hexagonal nickel selenide (space group #194), 5 GPa by DFT-r2SCAN (remark: without LO-TO splitting) => highest-frequency Γ mode without LO–TO splitting 235 cm-1
LaIn$_2$N$_3$ (space group #164) by DFT-PBEsol => C$_{33}$ 262.8 GPa, C$_{44}$ 62.45 GPa
PTO (space group #38), (001) in-plane biaxial strain of +1% by MACE-MPA-0 (machine-learned potential) => mean atomic volume 13.3 Å3/atom [measured: unstrained PbTiO3 (P4mm): volume 12.66 Å³/atom (90 K, diffraction)]
ordered Zr$_{0.25}$Ti$_{0.75}$Si (space group #6), (001) in-plane biaxial strain of +1.5% by r2SCAN+rVV10 => DOS within ~0.2 eV of E$_F$ 0.273 states/eV per atom
ordered Mg$_{0.5}$Zn$_{0.5}$O (space group #160) by DFT-PBE => electron effective mass 0.24 m_0
Cd$_2$Be$_2$ZnTe$_5$ (space group #160) by DFT-r2SCAN => mean atomic volume 28.7 Å3/atom
InGaTe2 (space group I222) by DFT-PBE => enthalpy of formation -0.29 eV per atom
Ti$_3$GeO$_8$ (space group #8), (100) in-plane biaxial strain of -3% by revPBE => theoretical band gap 2.65 eV
hexagonal close-packed vanadium by DFT-r2SCAN (remark: doubtful) => mean Fermi speed 3.132 10⁵ m/s
LiAuClI (space group #25) by PBE+D3(BJ) => mean atomic volume 26.2 Å3/atom
Be12V (space group I4/mmm), +1% biaxial strain in the (001) plane by PET-OMat-S (machine-learned potential) => mean atomic volume 8.5 Å3/atom
MnZnO$_3$ (space group #155), (0001) in-plane biaxial strain of -3% by DFT-r2SCAN => net magnetization 0.00 μB per atom
TiPI (space group #156) by r2SCAN+rVV10 => theoretical min. direct gap 1.033 eV
KScHf$_2$O$_6$ (space group #121) by PBE0 => theoretical min. direct gap 5.764 eV
magnesium plumbide (space group #225), 6 GPa by DFT-r2SCAN => theoretical band gap 0.19 eV
ordered CaZr$_{0.5}$Ti$_{0.5}$O$_3$ (space group #123) by DFT-PBEsol => theoretical band gap 1.65 eV